Calculated properties

Compound, Symmetry, Case, Theory, Remark, Result, measured
TaW2, I4/mmm, -, GGA-PBE, -, volume 16.7 Å³ per atom, -
γ-AlH3, -, [100] axis strained uniaxially by -1%, GGA-PBEsol, -, volume 9.5 Å³ per atom, "unstrained AlH3 (Pnnm): volume 9.52 Å³/atom (293 K, diffraction)"
Ga3Al2InN6, P31m, -, rev-vdW-DF2, -, mean electron effective mass 0.19 electron masses, -
HfTiZr2O8, C222, -, GGA-PBE, -, lattice constant a 5.604 Å; lattice constant b 10.50 Å; lattice constant c 5.610 Å; density 5.400 g/cm³; mean distance to the nearest neighbour 2.023 Å, -
open-framework Si (Si24), -, under an applied pressure of 8 GPa, GLLB-SC, -, calculated smallest direct gap 0.805 eV, "Si (Cmcm) at ambient pressure: smallest direct gap 1.51 eV (single crystal, optical absorption)"
CPbSiSn, Pmm2, at the lattice parameters of GeSiCSn, rSCAN, -, calculated band gap 0.00 eV, -
Ga3InTe4, P3m1, -, SevenNet-0+D3(BJ) (machine-learned potential), -, formation energy -0.30 eV per atom, -
N4NbW2Zr, Pmm2, "-1.5% equibiaxial strain in (001), other strain components zero", PET-OMat-S (machine-learned potential), -, "energy relative to the unstrained cell 12.12 meV/atom; mean in-plane stress, positive in tension -12.37 GPa", -
FeMnPt6, P4/mmm, -, GGA-PBEsol, doubtful, density of states at the Fermi level 0.760 states/eV per atom; spin polarisation near the Fermi level -0.61 %, -
Cl3Fe, Pm-3m, under an applied pressure of 8 GPa, SevenNet-0 (machine-learned potential), -, volume 20.4 Å³ per atom, Cl3Fe (R-3) at ambient pressure: volume 23.12 Å³/atom (diffraction)
TaNbSi, P3m1, -, GGA-PBE, -, volume 17.7 Å³ per atom, -
I3Y, -, sheet, PET-MAD-S 1.6+D3(BJ) (machine-learned potential), -, mean in-plane Young's modulus of the sheet 14.21 N/m, -
diamond-cubic Ge, Fd-3m, -, GGA-PBEsol, -, density of states within about 0.2 eV of the Fermi level 0.018 states/eV per atom; shear modulus (Hill average) 48.07 GPa; Young's modulus (Hill average) 116.6 GPa; elastic constant C11 114.7 GPa; elastic constant C12 43.96 GPa; elastic constant C44 59.01 GPa, "shear modulus 55 GPa (polycrystal, 298 K), Young's modulus 130 GPa, C11 128.5 GPa (300 K), C12 49.4 GPa (298 K), C44 66.7 GPa (cubic, single crystal)"
AgSTeY, Pmm2, -, HSE, -, calculated smallest direct gap 1.148 eV, -
Cl2Cu2Mg3O4, I4/mmm, -, rev-vdW-DF2, -, volume 12.6 Å³ per atom, -
S2Se2TaW, P3m1, +1.2% biaxial strain parallel to (0001), r2SCAN+rVV10, -, density of states within about 0.2 eV of the Fermi level 0.407 states/eV per atom, -
AlGaP2, Cm, -, GGA-PBEsol, -, volume 20.3 Å³ per atom, -
Pb2SSe, -, sheet, PET-OMAD-S (machine-learned potential), -, mean in-plane Young's modulus of the sheet 37.31 N/m, -
CoFe6Pt, Amm2, -, EAM (force field), -, bulk modulus 210 GPa, -
CaFe2HfO6, R32, -, SevenNet-0 (machine-learned potential), -, volume 11.4 Å³ per atom, -
HfPtTe6V, P3m1, -, PBE+D3(BJ), -, volume 25.9 Å³ per atom, -
BiMnO3, P4mm, -, DFT-LDA, doubtful: it includes the strain energy of another functional's geometry, formation energy -1.57 eV per atom, -
Ba2LaCu3O7, Pmmm, +1% biaxial strain in the (001) plane, r²SCAN, doubtful, energy relative to the unstrained cell 2.039 meV/atom, -
HfS4Ti, I41/amd, -, GGA-PBE, -, hole mass (harmonic mean over directions) 0.954 m_e, -
Zr3TaAl2C2, P3m1, +1.5% uniaxial strain along [0001], r²SCAN, -, "density of states within about 0.2 eV of the Fermi level 0.335 states/eV per atom; energy relative to the unstrained cell 2.228 meV/atom; uniaxial stress, positive in tension 3.006 GPa", -
Sr3HfTi2O9, P4/mmm, -, r²SCAN, -, volume 12.6 Å³ per atom, -
Y3Si6N11, P4bm, -0.5% biaxial strain in the (001) plane, GGA-PBEsol, -, strain normal to the (001) plane 0.178 %, -
Al4PAs3, P-43m, -, GGA-PBEsol, -, volume 22.2 Å³ per atom, -
calcite-type BFeO3, -, -, GGA-PBE, -, volume 9.2 Å³ per atom, volume 8.95 Å³/atom (diffraction)
LiNRu, P63mc, +1.6% biaxial strain parallel to (0001), GGA-PBE, -, volume 13.0 Å³ per atom, -
Ge2SiSn, Pmm2, under an applied pressure of 2 GPa, GGA-PBE, without LO-TO splitting, highest zone-center phonon frequency 359 cm⁻¹, -
AgCl8CuSc2, P-4, +1.5% biaxial strain parallel to (110), GGA-PBEsol, -, volume 28.0 Å³ per atom, -